Computed values

InSc₂YN₄ (P4mm, No. 99) (+0.75% biaxial strain in the (001) plane) was studied in PBEsol on HSE06 bands+SOC, where its p-type carrier mobility at 300 K (orientational average) equals 117.4 cm2/V·s and its μh (strain-plane average, 300 K) equals 166.9 cm2/V·s.

Within PBEsol on HSE06 bands+SOC, Ti2Pt2GeSi (P-4m2) (+1.2% biaxial strain in the (001) plane) (remark: doubtful: the result may have an error that comes from the set-up or the analysis) is found to have a p-type carrier mobility at 300 K (orientational average) of 98.01 cm2/V·s, a μh (strain-plane average, 300 K) of 92.69 cm2/V·s and a 300 K hole mobility in the direction normal to the strained plane of 108.7 cm2/V·s.

InGa2AlP4 (P-4m2) (+0.5% biaxial strain in the (001) plane) was studied in PBEsol on HSE06 bands+SOC (remark: doubtful), where its p-type carrier mobility at 300 K (orientational average) equals 162.4 cm2/V·s, its μh (strain-plane average, 300 K) equals 172.0 cm2/V·s and its 300 K hole mobility in the direction normal to the strained plane equals 143.2 cm2/V·s.

SiP (silicon monophosphide) (R3̄m, No. 166) (-1% biaxial strain in the (0001) plane) was studied in PBEsol on HSE06 bands+SOC (remark: doubtful), where its p-type carrier mobility at 300 K (orientational average) equals 301.6 cm2/V·s, its μh (strain-plane average, 300 K) equals 109.1 cm2/V·s and its 300 K hole mobility in the direction normal to the strained plane equals 686.7 cm2/V·s.

As measured, InN (wurtzite, P63mc) has a hole mobility of 30 cm²/(V s) (300 K). zinc-blende indium mononitride was studied in PBEsol on HSE06 bands+SOC (remark: doubtful), where its p-type carrier mobility at 300 K (orientational average) equals 98.10 cm2/V·s and its longitudinal hole mobility μh (along the stress, T = 300 K) equals 98.10 cm2/V·s.

TiPtSi (F-43m) (+2% biaxial strain in the (110) plane) was studied in PBEsol on HSE06 bands+SOC, where its p-type carrier mobility at 300 K (orientational average) equals 114.5 cm2/V·s, its μh (strain-plane average, 300 K) equals 72.82 cm2/V·s and its 300 K hole mobility in the direction normal to the strained plane equals 197.8 cm2/V·s.

AlBNAs (R3m, No. 160) (-2% biaxial strain in the (11-20) plane) was studied in PBEsol on HSE06 bands+SOC (remark: doubtful), where its p-type carrier mobility at 300 K (orientational average) equals 300.9 cm2/V·s, its μh (strain-plane average, 300 K) equals 293.8 cm2/V·s and its 300 K hole mobility in the direction normal to the strained plane equals 315.1 cm2/V·s.

Within PBEsol on HSE06 bands+SOC, SnIrHfLi (F4̄3m, No. 216) is found to have a p-type carrier mobility at 300 K (orientational average) of 59.58 cm2/V·s.

tetragonal perovskite lead(II) titanate (-1.2% uniaxial strain along [100]) was studied in PBEsol on HSE06 bands+SOC, where its p-type carrier mobility at 300 K (orientational average) equals 59.15 cm2/V·s, its longitudinal hole mobility μh (along the stress, T = 300 K) equals 76.53 cm2/V·s and its average hole mobility perpendicular to the stress at 300 K equals 50.45 cm2/V·s.

TiSiC₂ (P4̄m2, No. 115) (at 1.5 GPa) was studied in PBEsol on HSE06 bands+SOC, where its p-type carrier mobility at 300 K (orientational average) equals 216.0 cm2/V·s, its hole mobility within the (001) plane at 300 K equals 133.0 cm2/V·s and its out-of-plane (c-axis) hole mobility at 300 K equals 382.0 cm2/V·s.

Within PBEsol on HSE06 bands+SOC, NaRhS2 (P-3m1) is found to have a p-type carrier mobility at 300 K (orientational average) of 17.79 cm2/V·s, a hole mobility within the (001) plane at 300 K of 21.67 cm2/V·s and an out-of-plane (c-axis) hole mobility at 300 K of 10.04 cm2/V·s.

Within PBEsol on HSE06 bands+SOC, TiSi₂C₃ (I4̄m2, No. 119) (-0.75% uniaxial strain along [001]) (remark: doubtful) is found to have a p-type carrier mobility at 300 K (orientational average) of 279.2 cm2/V·s, a longitudinal hole mobility μh (along the stress, T = 300 K) of 358.1 cm2/V·s and an average hole mobility perpendicular to the stress at 300 K of 239.8 cm2/V·s.

As measured, ZnSiP2 (I-42d) has a hole mobility of 25 cm²/(V s) (295 K). chalcopyrite-type zinc silicon diphosphide was studied in PBEsol on HSE06 bands+SOC (remark: doubtful), where its p-type carrier mobility at 300 K (orientational average) equals 367.7 cm2/V·s, its hole mobility within the (001) plane at 300 K equals 339.3 cm2/V·s, its out-of-plane (c-axis) hole mobility at 300 K equals 424.7 cm2/V·s, its μh (strain-plane average, 300 K) equals 339.3 cm2/V·s and its 300 K hole mobility in the direction normal to the strained plane equals 424.7 cm2/V·s.

Within PBEsol on HSE06 bands+SOC, 3R-MoTe2 (R3m) (at 6 GPa) is found to have a p-type carrier mobility at 300 K (orientational average) of 28.11 cm2/V·s, a hole mobility within the (001) plane at 300 K of 38.72 cm2/V·s and an out-of-plane (c-axis) hole mobility at 300 K of 6.909 cm2/V·s.

ordered Ge₀.₂₅Si₀.₇₅ (P6̄m2, No. 187) was studied in PBEsol on HSE06 bands+SOC (remark: doubtful), where its p-type carrier mobility at 300 K (orientational average) equals 3382 cm2/V·s, its hole mobility within the (001) plane at 300 K equals 4336 cm2/V·s and its μh (strain-plane average, 300 K) equals 4336 cm2/V·s.

Within PBEsol on HSE06 bands+SOC, half-Heusler IrZrSb (-3.6% biaxial strain in the (001) plane) is found to have a p-type carrier mobility at 300 K (orientational average) of 375.7 cm2/V·s, a μh (strain-plane average, 300 K) of 385.8 cm2/V·s and a 300 K hole mobility in the direction normal to the strained plane of 355.7 cm2/V·s.

LiYRhAs (F-43m) was studied in PBEsol on HSE06 bands+SOC, where its p-type carrier mobility at 300 K (orientational average) equals 170.7 cm2/V·s.

Within PBEsol on HSE06 bands+SOC, MgSnN₂ (magnesium tin nitride) (I4̄2d, No. 122) (remark: doubtful) is found to have a p-type carrier mobility at 300 K (orientational average) of 28.07 cm2/V·s, a hole mobility within the (001) plane at 300 K of 27.87 cm2/V·s, an out-of-plane (c-axis) hole mobility at 300 K of 28.46 cm2/V·s, a longitudinal hole mobility μh (along the stress, T = 300 K) of 27.87 cm2/V·s and an average hole mobility perpendicular to the stress at 300 K of 28.16 cm2/V·s.

B2AsSb (R3m) (+1.6% biaxial strain in the (0001) plane) was studied in PBEsol on HSE06 bands+SOC (remark: doubtful), where its p-type carrier mobility at 300 K (orientational average) equals 3161 cm2/V·s and its 300 K hole mobility in the direction normal to the strained plane equals 1348 cm2/V·s.

wurtzite BeS (P63mc) (-0.75% biaxial strain in the (11-20) plane) was studied in PBEsol on HSE06 bands+SOC, where its p-type carrier mobility at 300 K (orientational average) equals 200.5 cm2/V·s, its μh (strain-plane average, 300 K) equals 230.2 cm2/V·s and its 300 K hole mobility in the direction normal to the strained plane equals 141.3 cm2/V·s.

Within PBEsol on HSE06 bands+SOC, ordered Sc₀.₅In₀.₅N (I4₁/amd, No. 141) (remark: doubtful) is found to have a p-type carrier mobility at 300 K (orientational average) of 100.7 cm2/V·s, a hole mobility within the (001) plane at 300 K of 149.6 cm2/V·s, an out-of-plane (c-axis) hole mobility at 300 K of 2.869 cm2/V·s, a μh (strain-plane average, 300 K) of 149.6 cm2/V·s and a 300 K hole mobility in the direction normal to the strained plane of 2.869 cm2/V·s.

Within PBEsol on HSE06 bands+SOC, Ga₃P₂As (I4̄m2, No. 119) is found to have a p-type carrier mobility at 300 K (orientational average) of 339.7 cm2/V·s, a hole mobility within the (001) plane at 300 K of 356.4 cm2/V·s, an out-of-plane (c-axis) hole mobility at 300 K of 306.4 cm2/V·s, a μh (strain-plane average, 300 K) of 356.4 cm2/V·s and a 300 K hole mobility in the direction normal to the strained plane of 306.4 cm2/V·s.

ZnSiN₂ (zinc silicon nitride) (R3m, No. 160) (at 20 GPa) was studied in PBEsol on HSE06 bands+SOC (remark: doubtful), where its p-type carrier mobility at 300 K (orientational average) equals 58.88 cm2/V·s, its hole mobility within the (001) plane at 300 K equals 80.44 cm2/V·s and its out-of-plane (c-axis) hole mobility at 300 K equals 15.77 cm2/V·s.

Within PBEsol on HSE06 bands+SOC, half-Heusler SnIrNb (+0.8% biaxial strain in the (001) plane) is found to have a p-type carrier mobility at 300 K (orientational average) of 80.17 cm2/V·s, a μh (strain-plane average, 300 K) of 83.74 cm2/V·s and a 300 K hole mobility in the direction normal to the strained plane of 73.04 cm2/V·s.